PBEsol gives Bi<sub>Sn</sub> (site 4 of 4) in Au<sub>5</sub>Cu<sub>3</sub>Sn<sub>8</sub> (space group P-3m1) (1 of 24 replaced) a density of states within about 0.4 eV of the Fermi level of 0.353 states/eV per atom.
GFN1-xTB (tight binding) gives CaTi<sub>2</sub>O<sub>4</sub> (space group Cmcm) a volume of 7.5 Å³ per atom. Measurements on it find a volume of 10.87 Å³/atom (diffraction).